DFT results

MoW<sub>3</sub>Ge<sub>2</sub>Si<sub>6</sub> (space group No. 12), -1% (100) biaxial strain by PET-OMat-S (machine-learned potential) → strain energy E<sub>s</sub> 3.916 meV/atom, average in-plane normal stress (+ tensile, − compressive) -4.552 GPa
TlPt<sub>2</sub>S<sub>3</sub> (space group No. 164), -0.75% (0001) biaxial strain by GGA-PBE → strain energy E<sub>s</sub> 0.929 meV/atom, average in-plane normal stress (+ tensile, − compressive) -0.828 GPa
CdI2-type HfSe<sub>2</sub> by HSE (remark: doubtful: the step to a band edge, which was taken from another method's bands, may not hold here) → calculated energy band gap 1.04 eV; vs measured: band gap 1.22 eV (CdI2-type layered hexagonal, single crystal, 300 K, optical absorption)
SnSi4Ge5 (space group Cm) by PET-OMat-S (machine-learned potential) → ΔE<sub>f</sub> 0.05 eV per atom
TiSeTe (space group No. 187), +3% equibiaxial strain in (0001), other strain components zero by rev-vdW-DF2 → calculated energy band gap 0.00 eV
CsH2PO4 (space group P21/m), +1.5% biaxial strain in the (001) plane, other dimensions held by HSE06@PBE → calculated energy band gap 6.73 eV
Lu2Pd2Sn (space group P4/mbm) by r²SCAN+rVV10 → ΔE<sub>f</sub> -0.97 eV per atom
Sn<sub>3</sub>Ge<sub>3</sub>As<sub>8</sub> (space group No. 146), under uniaxial strain of -1% in the [0001] direction by GGA-PBE → average transverse strain 0.270 %